Simulation summary

Ge1 Ir1 Zr1 [#189]; DFT-LDA; computed band gap: 0.00 eV; vs expt.: Ge1 Ir1 Zr1 (Pnma): band gap = 0 eV (a metal, no gap)
ordered In0.2Al0.8P0.8Sb0.2 [#160], uniaxially strained by -3% along [11-20]; PET-OMat-S (machine-learned potential); lowest optical phonon at the zone centre (negative if imaginary): 37.82 cm⁻¹
Co1 Mo1 Pt2 [#123]; DFT-LDA; density of states within about 0.2 eV of the Fermi level: 1.178 states/eV per atom; mean Fermi velocity: 3.205 10⁵ m/s; spin polarisation near the Fermi level: -48.09 %; largest spin moment on one atom: 1.692 μB
Ca2 O7 Ta2 [#2]; DFT (r2SCAN); density: 5.639 g/cm³; mean distance to the nearest neighbour: 1.945 Å; lattice constant a: 6.918 Å; lattice constant b: 7.303 Å; lattice constant c: 7.306 Å; mean distance from the Ta site to its first shell of neighbours: 1.898 Å
Cd3Hg3Se2Te3S [Cm]; DFT (PBEsol); shear modulus (Hill average): 13.71 GPa; Young's modulus (Hill average): 37.44 GPa; highest zone-centre vibration of the computed cell: 235.7 cm⁻¹; energy of mixing from Cd3Hg3Se2Te4 and Cd3Hg3Se2S4 in the Cm structure: 10.74 meV/atom; Poisson's ratio (Hill average): 0.365; longitudinal speed of sound in a polycrystal: 3.078 km/s
delafossite PdCoO2 [#166]; DFT (PBEsol); resistivity from phonons at 300 K (in the basal plane): 2.961 μΩ cm; resistivity from phonons at 300 K (along c): 448.2 μΩ cm; electron-phonon coupling constant λ: 0.053; electrons' mean free path at 300 K: 48.20 nm; vs expt.: resistivity = 3.1 μΩ cm (delafossite 3R, in the basal plane, 295 K, four-wire transport on focused-ion-beam-patterned crystal), resistivity = 1070 μΩ cm (single crystal, along c, 300 K)
Fe4 Mg1 Zr1 [#216]; PET-OMat-S (machine-learned potential); volume: 13.6 Å³/atom
O4 Sc1 Ta1 [#14]; DSH; computed smallest direct gap: 5.051 eV
Sr3CaS4 [P4/mmm]; DFT (r2SCAN); energy of formation: -2.45 eV/atom
Ca1 Ir1 Ru1 Si2 [#119]; DFT (PBEsol); elastic constant C33: 198.9 GPa; elastic constant C44: 71.96 GPa; Drude plasma energy (mean over directions): 3.983 eV; Drude plasma energy (in the basal plane): 3.735 eV; Drude plasma energy (along c): 4.437 eV; resistivity times mean free path, ρλ (mean over directions): 14.17 10⁻¹⁶ Ω m²
BaZn2AgGe [I4mm], on the lattice of BaMg2AgGe; DFT (r2SCAN); mean distance to the nearest neighbour: 2.877 Å; mean distance from the Zn site to its 4 nearest neighbours: 2.708 Å
ordered La2Se1.5S0.5Po [#8]; DFT (PBEsol); hole mass (harmonic mean over directions): 0.396 m_e; shear modulus (Hill average): 19.74 GPa; Young's modulus (Hill average): 52.52 GPa; highest zone-centre vibration of the computed cell: 232.0 cm⁻¹; energy of mixing from La2S2Po and La2Se2Po in the P-3m1 structure: 5.897 meV/atom; Poisson's ratio (Hill average): 0.330